Task: estimate the r²SCAN, with faces that a learned potential relaxed and DFT didn't result for Lu2Co2O7 in Fd-3m.
Answer: formation energy of a 5 nm particle, from slabs that a learned potential relaxed and DFT didn't -2.243 eV per atom

Experimentally, Gd2W3O12 (C2/c) has a density of 7470 kg/m³.
Q: What does r2SCAN give for monoclinic gadolinium tungstate?
A: The density is 7.45 g/cm³, the energy above competing phases is -14 meV/atom and the cohesive energy is 6.72 eV/atom.

Task: estimate the r2SCAN result for the P interstitial in monoclinic NiPtSi2 in P21/m, no. 11 (remark: with the framework broken).
Answer: binding energy of one added P atom -2.16 eV

Task: estimate the HSE06 result for rhombohedral magnesium orthotellurate in R3, no. 146.
Answer: theoretical least direct gap 5.15 eV

Q: What does r2SCAN give for a (110)-oriented tetragonal Zr3As surface in P42/n, no. 86?
A: The surface energy is 1.67 J/m².

Task: estimate the HSE06 result for tetragonal NaCuO in I4/mmm, no. 139.
Answer: net magnetic moment 0.00 μB per atom

Task: estimate the HSE06, as a correction to r²SCAN+rVV10 result for a (114)-oriented tetragonal CuGa3As2Te2 surface in P-4m2, no. 115.
Answer: ionisation energy by HSE06 5.00 eV and electron affinity by HSE06 3.91 eV

Q: What does the study of a defect (r²SCAN+rVV10, against HSE06's band edges) give for a Sn atom occupying a Bi lattice site in tetragonal Ca4Bi2O in I4/mmm, no. 139?
A: The defect's formation energy in mid-gap, under the growth that favours it is 0.25 eV and the defect's formation energy in mid-gap on its cheapest site, under the growth that favours it is 0.25 eV.

Q: What does r²SCAN+rVV10 give for monoclinic HgBiAs in C2/m, no. 12?
A: The net magnetic moment is 0.00 μB per atom.

Task: estimate the r2SCAN result for a (10-10)-oriented hexagonal BaSi3O4 surface in P-62c, no. 190.
Answer: surface energy 0.08 J/m²

Task: estimate the an optimally tuned hybrid (PBE-based) result for monoclinic hafnium triselenide in P21/m, no. 11.
Answer: tuned share of exact exchange at short range 28.7 % and spread of the Wannier function that it's tuned on 2.66 Å²

Task: estimate the r2SCAN result for a (100)-oriented orthorhombic Ca3Ni3Ga8 surface in Immm, no. 71 (non-spin-polarized).
Answer: work function 3.98 eV

Q: What does r2SCAN give for cubic Ti6Pt7Al16 in Fm-3m, no. 225?
A: The bulk modulus is 153 GPa.

Q: What does r2SCAN give for a (310)-oriented tetragonal HfNb4C4 surface in I4/m, no. 87?
A: The work function is 3.70 eV.

Task: estimate the r2SCAN result for tetragonal La5GeSe4 in I4/m, no. 87.
Answer: bulk modulus 69 GPa

Task: estimate the r2SCAN result for Ca3Cd in Pm-3m.
Answer: net magnetic moment 0.00 μB per atom

Q: What does HSE06 give for orthorhombic strontium peroxide in Immm, no. 71?
A: The theoretical least direct gap is 4.33 eV and the theoretical band gap with spin-orbit coupling is 4.19 eV.

Q: What does r²SCAN+rVV10 give for triclinic PdB12S11O54 in P1, no. 1?
A: The volume is 10.6 Å³ per atom.

Q: What does r2SCAN give for orthorhombic NaNd(CO3)2 in Pmc21, no. 26?
A: The volume is 12.1 Å³ per atom.

Experimentally, Ba2WO5 (Pnma) has a band gap of 3.9 eV (powder, UV-vis diffuse reflectance).
Q: What does HSE06 give for orthorhombic Ba2WO5 in Pnma, no. 62?
A: The theoretical least direct gap is 4.42 eV, the theoretical band gap with spin-orbit coupling is 4.33 eV, the density is 7.28 g/cm³ and the energy above competing phases is -21 meV/atom.

Task: estimate the r2SCAN result for Fe5Ir in Cmmm.
Answer: volume 12.4 Å³ per atom

Task: estimate the r²SCAN, from the elastic constants result for triclinic La17MnSn6O36 in P1, no. 1.
Answer: longitudinal sound speed of a polycrystal 4.92 km/s, shear sound speed of a polycrystal 2.38 km/s and Debye temperature from the elastic constants 307 K

Task: estimate the HSE06 result for Si5O(PO4)6 in R-3.
Answer: theoretical least direct gap 7.84 eV, density 2.77 g/cm³ and energy above competing phases -12 meV/atom

Q: What does r2SCAN give for tetragonal Mn4FeAl5 in P4/mmm, no. 123?
A: The energy of the cheapest swap of two unlike atoms is -0.22 eV.

Q: What does r2SCAN give for SnTe5 in P2/m?
A: The formation energy is -0.04 eV per atom.

Task: estimate the r²SCAN+rVV10 result for a (010)-oriented orthorhombic ThWSn2 surface in Pnma, no. 62.
Answer: surface energy 0.99 J/m²

Q: What does the study of a defect (r²SCAN+rVV10, against HSE06's band edges, with one trapped carrier's self-interaction removed) give for a K atom occupying a Cd lattice site in orthorhombic Mg2CdSeS2 in Cmc21, no. 36?
A: The defect's formation energy in mid-gap, under the growth that favours it is 1.35 eV.

Task: estimate the LDA result for a (310)-oriented AuCu3-type NdPt3 surface.
Answer: work function 4.10 eV

Q: What does r2SCAN give for orthorhombic CuGeAsTe in Pmn21, no. 31?
A: The volume is 24.3 Å³ per atom.

Q: What does r2SCAN give for tetragonal Pt5GaSi in P4/mmm, no. 123?
A: The density is 16.76 g/cm³, the energy above competing phases is 30 meV/atom, the cohesive energy is 5.71 eV/atom and the states at Fermi level is 0.45 per eV per atom.

Q: What does r2SCAN give for monoclinic GdRuO4 in C2/c, no. 15?
A: The formation energy is -2.20 eV per atom.

Task: estimate the HSE06 result for orthorhombic Hf3TaN2 in Cmcm, no. 63.
Answer: theoretical band gap 0.00 eV